{"compound": "SnAs2O5", "space_group": "C2/c, #15", "method": "r2SCAN", "density [g/cm³]": 5.25, "energy above competing phases [meV/atom]": 59, "cohesive energy [eV/atom]": 4.33}
{"compound": "Al2GaInO6", "space_group": "C2/c, #15", "method": "r2SCAN", "electronic permittivity by r2SCAN": 3.34}
{"compound": "(20-1)-oriented CuPb4RbCs2F12 surface", "space_group": "C2/m, #12", "method": "r2SCAN", "remark": "about 0.4 eV less on a face of like energy; a learned potential puts a cut that couldn't be used 0.18 J/m² lower", "semilocal ionisation energy [eV]": 4.85, "semilocal electron affinity [eV]": 1.96}
{"compound": "Tb3BiO6", "space_group": "Ia-3", "method": "HSE06", "remark": "4f levels left out", "calculated least direct gap [eV]": 3.51, "calculated band gap with spin-orbit coupling [eV]": 3.29}
{"compound": "RuAl3O6", "space_group": "C2, #5", "method": "HSE06", "calculated least direct gap [eV]": 2.16, "calculated band gap with spin-orbit coupling [eV]": 1.92, "density [g/cm³]": 5.17, "energy above competing phases [meV/atom]": 38}
{"compound": "CdSrB8O14", "space_group": "Pm, #6", "method": "HSE06", "calculated band gap [eV]": 5.24}
{"compound": "In2K", "space_group": "Imma, #74", "method": "r2SCAN+rVV10", "bulk modulus [GPa]": 27}
{"compound": "Pd3Zn23", "space_group": "R3m", "system": "(11-20) surface, slab: large", "method": "RPBE", "remark": "relaxed again to a volume 9% larger than its try's", "adsorption energy of CO by RPBE [eV]": -0.51}
{"compound": "ErRbO2", "space_group": "R-3m, #166", "method": "r2SCAN", "volume [Å³ per atom]": 16.6, "measured": "volume = 16.66 Å³/atom (diffraction)"}
{"compound": "Co18Ge17B", "space_group": "Cm, #8", "method": "a learned potential, on a structure that the potential relaxed and DFT didn't", "volume by a learned potential, on a structure that it relaxed and DFT didn't [Å³ per atom]": 13.36, "formation energy by a learned potential, on a structure that it relaxed and DFT didn't [eV per atom]": -0.181, "energy above rivals by a learned potential, on a structure that it relaxed and DFT didn't [meV per atom]": 51}
{"compound": "Mg4B6O13", "space_group": "I-43m, #217", "method": "HSE06", "calculated band gap [eV]": 6.74}
{"compound": "SnAl3CdAs5", "space_group": "P1, #1", "method": "r2SCAN+rVV10", "calculated band gap [eV]": 1.39}
{"compound": "In2NiLi", "space_group": "Fm-3m, #225", "method": "r2SCAN+rVV10", "volume [Å³ per atom]": 15.8}
{"compound": "LiInTe2", "space_group": "P-4m2", "system": "face: (0 0 1)", "method": "r2SCAN+rVV10", "mean surface energy of the equilibrium shape [J/m²]": 0.45, "flatness of the equilibrium shape": 1.35, "elongation of the equilibrium shape": 1, "sphericity of the equilibrium shape": 0.91, "formation energy of a 5 nm particle [eV per atom]": -0.620, "share of the equilibrium shape on {001} [%]": 12}
{"compound": "Na3SbO", "space_group": "Cmc21, #36", "method": "r2SCAN+rVV10", "shear modulus [GPa]": 16, "Young's modulus [GPa]": 40}
{"compound": "GaRa3N3", "space_group": "P4/mmm, #123", "method": "r2SCAN", "shear modulus [GPa]": 23, "Young's modulus [GPa]": 60}
{"compound": "(10-16)-oriented Pt2MgSi surface", "space_group": "P63/mmc, #194", "method": "r2SCAN", "work function [eV]": 4.26}
{"compound": "YNa10Sb9Te20", "space_group": "C2/c, #15", "method": "r2SCAN+rVV10", "density [g/cm³]": 5.32, "energy above competing phases [meV/atom]": 5, "cohesive energy [eV/atom]": 2.90}
{"compound": "(110)-oriented Re3Si4Te3 surface", "space_group": "Im-3m, #229", "method": "r2SCAN+rVV10", "remark": "may be polar", "surface energy [J/m²]": 1.13}
{"compound": "Cd17Al2Si6O32", "space_group": "P-1", "method": "r2SCAN", "net moment [μB per atom]": 0.00}
{"compound": "Pt3IrSb4", "space_group": "P-3m1, #164", "method": "r2SCAN", "net moment [μB per atom]": 0.00}
{"compound": "(111)-oriented Au6Ba5 surface", "space_group": "Cmmm, #65", "method": "r2SCAN", "work function [eV]": 2.41}
{"compound": "Al6TiSc2", "space_group": "I41/amd, #141", "method": "r2SCAN", "density [g/cm³]": 3.21, "energy above competing phases [meV/atom]": 43, "cohesive energy [eV/atom]": 4.28, "states at Fermi level [per eV per atom]": 0.42}
{"compound": "La2Ce2O7", "space_group": "Fd-3m", "method": "r2SCAN", "shear modulus [GPa]": 65, "Young's modulus [GPa]": 168}